[r2SCAN] Al4 Ru1 Ti1 (space group #65): density = 3.887 g/cc, average nearest-neighbor distance = 2.612 Å, a-axis lattice constant = 5.453 Å, lattice constant b = 9.037 Å, c-axis length = 4.453 Å, ⟨d⟩ from the Ru site to its 10 NNs = 2.635 Å
[optB88-vdW] MgZn2O3 (space group P3m1), +3% biaxial strain in the (0001) plane, other dimensions held: calculated Eg^dir = 1.328 eV [experimental value: MgZn2O3 (alloy, P63mc): band gap = 3.99 eV (film, optical transmission)]
[PBEsol] Ag4 Cu1 Pd1 (space group #12): incompressibility = 137 GPa
[MACE-MPA-0+D3(BJ) (machine-learned potential)] Hf1 O6 Zr2 (space group #162): cell volume per atom = 12.6 Å³ per atom
[HSE06] Cs1 I1 O6 Ti1 (space group #149), (0001) plane strained biaxially by -3%, remaining dimensions unchanged: calculated Eg^dir = 4.041 eV
[AM05] Hf1 O3 Sr1 (space group #74): calculated Eg = 3.96 eV [experimental value: Hf1 O3 Sr1 (cubic perovskite, Pm-3m): band gap = 6.1 eV]
[r2SCAN] Ba1 Mg1 Sr1 Te3 (space group #63): lowest zone-centre optic mode frequency (negative when imaginary) = 26.46 cm^-1, average high-frequency dielectric constant = 5.440, directionally averaged long-wavelength refractive index = 2.332
[PET-OMat-S (machine-learned potential)] TaRh2B4 (space group Immm): GH = 137.2 GPa, VRH Young's modulus = 355.6 GPa, Poisson's ratio (Voigt–Reuss–Hill average) = 0.296, longitudinal wave speed cL in a polycrystal = 6.672 km s⁻¹, isotropic aggregate VS = 3.593 km s⁻¹, ΘD (elastic) = 561.9 K